First-principles data

| formula | space group | system | experiment | theory | remark | result |
|---|---|---|---|---|---|---|
| RhAl3 | C2/c | - | - | PET-OMAD-S (machine-learned potential) | - | atomic volume 14.5 Å³ per atom |
| orthorhombic CuSn2 | No. 58 | - | - | LDA | - | DOS near EF (about ±0.2 eV) 0.383 states/eV per atom |
| triclinic NaLa2TaS5O | No. 1 | - | - | r²SCAN | - | density 4.869 g cm⁻³; ⟨dNN⟩ 2.358 Å; lattice parameter a 6.272 Å; b-axis length 6.697 Å; c 6.799 Å; nearest-neighbor distance averaged over O atoms 1.933 Å |
| MoS3 | P4/ncc | - | MoS3 (phase not stated): formation enthalpy = -0.663 eV/atom (298 K) | TM | doubtful: it includes the strain energy of another functional's geometry | E_form -0.36 eV atom⁻¹ |
| trigonal AuPbBi | No. 156 | fixed AuSnBi cell | - | PBEsol | - | DOS near EF (about ±0.2 eV) 0.470 states/eV per atom; avg. Fermi velocity vF 10.87 10⁵ m/s |
| rhombohedral SrCaNI | No. 166 | - | - | PBEsol | - | low-frequency dielectric constant 15.5 |
| InAl4P3As2 | R3m | - | - | PBEsol | - | frequency of the lowest Γ-point optical mode (negative values denote imaginary frequencies) 47.18 1/cm; average high-frequency dielectric constant 9.280; isotropically averaged refractive index n(λ → ∞) 3.046; birefringence (ne − no) 0.018 |
| trigonal KTlHfF6 | No. 149 | - | - | PET-MAD-S 1.6 (machine-learned potential) | - | compression modulus 23 GPa |
| tetragonal ordered Mg0.5Hg0.5C2N2S2 | No. 82 | - | - | PBEsol | doubtful: two programs disagree under PBEsol | atomic volume 21.0 Å³ per atom |
| rhombohedral CdCN2 | No. 166 | - | - | PET-OMat-S (machine-learned potential) | - | isotropic average of the lattice thermal conductivity tensor at 300 K 4.353 W/mK; basal-plane (⊥ c) lattice thermal conductivity at T = 300 K 3.723 W/mK; lattice thermal conductivity κL along c at 300 K 5.612 W/mK; orientation-averaged phonon thermal conductivity at 300 K for isotopically pure material 4.374 W/mK |
| orthorhombic Ba2CdSb2 | No. 36 | - | - | rMGGAC | - | hole effective mass (harmonic mean over directions) 0.349 mₑ |
| tetragonal Cs2PdH4 | No. 136 | uniaxially strained by +3.6% along [001] | - | optPBE-vdW | - | atomic volume 25.0 Å³ per atom |
| LiMgLaPd2 | I-4m2 | -0.8% uniaxial strain along [100] | - | PBEsol | without LO-TO splitting | ω_max(Γ) 392 1/cm |
| La3InS | Pm-3m | - | - | M06-SX | - | atomic volume 33.8 Å³ per atom |
| monoclinic CuP2 | No. 14 | - | band gap = 1.55 eV (optical absorption edge at room temperature) | r²SCAN | - | theoretical bandgap 1.00 eV |
| tetragonal CaRu2SiP | No. 107 | fixed SrRu2SiP cell | - | HSE06 | - | DOS near EF (about ±0.2 eV) 0.400 states/eV per atom |
| rhombohedral W4Ti3 | No. 160 | - | - | MACE-MPA-0 (machine-learned potential) | - | elastic modulus C44 71.65 GPa; Poisson's ratio from the Hill-averaged bulk and shear moduli 0.341; longitudinal sound speed in the polycrystalline material 4.723 km s⁻¹; isotropic aggregate VS 2.320 km s⁻¹; Debye temperature from elastic constants 306.9 K |
| orthorhombic ordered Cs0.5Rb0.5Li2Bi | No. 25 | - | - | mBJ | - | average electron effective mass 0.23 mₑ |
| orthorhombic RuAl2 | No. 70 | uniaxially strained by +0.75% along [010] | - | HSE06 | - | first-shell Al bond distance (max.) 2.752 Å; mean transverse normal strain -0.122 % |
| LiCdP | P63mc | - | - | PBEsol | - | hole effective mass (harmonic mean over directions) 0.133 mₑ; GH 31.30 GPa; E_Hill 79.60 GPa; elastic modulus C11 112.3 GPa; elastic modulus C12 46.75 GPa |
| 2H-WS2 | P63/mmc | - | volume = 17.68 Å³/atom (diffraction) | LDA | - | atomic volume 16.9 Å³ per atom |
| tetragonal Ca4Zn | No. 139 | fixed Sr4Zn cell | - | PBEsol | - | theoretical bandgap 0.00 eV |
| orthorhombic Ge2N2O | No. 36 | - | - | PET-OMAD-S (machine-learned potential) | - | GH 58.66 GPa; E_Hill 140.1 GPa; Poisson's ratio from the Hill-averaged bulk and shear moduli 0.194; longitudinal sound speed in the polycrystalline material 5.828 km s⁻¹; isotropic aggregate VS 3.591 km s⁻¹; Debye temperature from elastic constants 491.6 K |
| monoclinic RbIBr | No. 12 | - | - | PBEsol | - | GH 3.98 GPa; E_Hill 10.45 GPa; frequency of the highest optical mode at Γ in the computed cell 178.3 1/cm; Poisson's ratio from the Hill-averaged bulk and shear moduli 0.312; longitudinal sound speed in the polycrystalline material 1.992 km s⁻¹; isotropic aggregate VS 1.040 km s⁻¹ |